Computed values

## tetragonal In<sub>2</sub>PN [P-4m2]
revPBE results
atomic volume: 21.3 Å^3/atom

## rhombohedral Cd<sub>2</sub>SeTe [R-3m]
DFT (PBE) results
atomic volume: 26.3 Å^3/atom

## AlB5As6 [Pm], +3% biaxial strain in the (100) plane
rev-vdW-DF2 results
atomic volume: 16.1 Å^3/atom

## tetragonal RuRhAl<sub>2</sub> [P4/mmm], +1% uniaxial strain along [110]
MACE-MPA-0 (machine-learned potential) results
atomic volume: 13.6 Å^3/atom

## In2GaAlP4 [R3m], -1.2% uniaxial strain along [11-20]
DFT (PBE) results
atomic volume: 23.4 Å^3/atom

## fcc palladium
DFT (PBEsol) results
atomic volume: 14.5 Å^3/atom
measured: volume 14.75 Å³/atom (diffraction)

## monoclinic Zn<sub>10</sub>SSe<sub>8</sub>Te [Cm], -3% biaxial strain in the (001) plane
Stillinger-Weber (force field) results
atomic volume: 22.3 Å^3/atom

## cubic Al<sub>3</sub>BAs<sub>4</sub> [P-43m]
PET-OMat-S (machine-learned potential) results
atomic volume: 21.0 Å^3/atom

## orthorhombic NiWMo<sub>2</sub> [Cmm2], +0.8% uniaxial strain along [100]
DFT (PBEsol) results
atomic volume: 14.3 Å^3/atom

## rhombohedral PbTiN<sub>2</sub> [R-3m], at 6 GPa
DFT (PBE) results
atomic volume: 12.8 Å^3/atom

## orthorhombic Ba<sub>2</sub>ZnS<sub>3</sub> [Pnma], -0.5% biaxial strain in the (001) plane
WC results
atomic volume: 25.6 Å^3/atom
measured: unstrained Ba2ZnS3 (Pnma): volume 26.74 Å³/atom (diffraction)

## trigonal MgCo<sub>2</sub>O<sub>3</sub> [P3m1], at 16 GPa
CHGNet 0.3.0 (machine-learned potential) results
remark: doubtful: it relaxed to a cell whose proportions differ from the given one's by over 8%
atomic volume: 10.8 Å^3/atom

## Hf3SnO8 [Amm2]
r2SCAN meta-GGA results
atomic volume: 11.2 Å^3/atom

## tetragonal perovskite strontium zirconate
DFT (PBE) results
atomic volume: 14.1 Å^3/atom
measured: SrZrO3 (Pnma): volume 13.79 Å³/atom (diffraction)

## trigonal Sn<sub>4</sub>Si<sub>4</sub>C<sub>5</sub>Ge<sub>3</sub> [P3m1], -2.4% biaxial strain in the (0001) plane
rev-vdW-DF2 results
atomic volume: 16.6 Å^3/atom

## orthorhombic Sn<sub>8</sub>SiC [Imm2]
DFT (PBE) results
atomic volume: 30.3 Å^3/atom

## InAlO3 [Pm-3m]
DFT (PBE) results
atomic volume: 10.3 Å^3/atom

## orthorhombic Ag<sub>2</sub>CdSiSe<sub>4</sub> [Ama2]
DFT (PBEsol) results
atomic volume: 25.0 Å^3/atom

## triclinic SrB<sub>2</sub>CrO<sub>6</sub> [P-1]
PBE+U results
atomic volume: 11.4 Å^3/atom

## WMo3S6Se2 [Pmm2]
GFN1-xTB (tight binding) results
remark: doubtful: it relaxed to a cell whose proportions differ from the given one's by over 8%
atomic volume: 18.0 Å^3/atom

## ferroelectric LiNbO3 [R3c]
r2SCAN meta-GGA results
atomic volume: 10.8 Å^3/atom
measured: volume 10.61 Å³/atom (293 K, diffraction)

## orthorhombic WSb<sub>2</sub> [Fdd2]
MACE-MPA-0 (machine-learned potential) results
atomic volume: 23.5 Å^3/atom

## orthorhombic SrNi<sub>5</sub>In [Pnma]
DFT (PBE) results
atomic volume: 15.2 Å^3/atom

## trigonal MgZnO<sub>2</sub> [P3m1], +2% biaxial strain in the (0001) plane
DFT (PBEsol) results
atomic volume: 12.0 Å^3/atom

## tetragonal CuGaSi [P4/nmm], -3% biaxial strain in the (001) plane
PET-MAD-S 1.6 (machine-learned potential) results
atomic volume: 15.4 Å^3/atom

## D019 WCo<sub>3</sub>
PET-OMat-S (machine-learned potential) results
atomic volume: 11.5 Å^3/atom
measured: volume 11.69 Å³/atom (diffraction)

## tetragonal KFeBiTaO<sub>6</sub> [P4mm]
DFT (PBE) results
atomic volume: 16.4 Å^3/atom

## orthorhombic CoNiGeSi [Pmc2<sub>1</sub>], -1.5% uniaxial strain along [010]
DFT (PBEsol) results
atomic volume: 12.2 Å^3/atom

## tetragonal SrYCoO<sub>4</sub> [I4mm]
PET-OMat-S (machine-learned potential) results
atomic volume: 12.1 Å^3/atom

## orthorhombic RbPbI<sub>2</sub>Br [Pmmm], at 3 GPa
optB88-vdW results
atomic volume: 39.0 Å^3/atom

## cubic indium fluoride [Pm-3m]
AM05 results
atomic volume: 18.3 Å^3/atom
measured: InF3 (R-3c): volume 15.19 Å³/atom (diffraction)

## rhombohedral calcium metaniobate [R3]
DFT (PBEsol) results
atomic volume: 12.7 Å^3/atom
measured: CaNb2O6 (Pbcn): volume 12.41 Å³/atom (diffraction)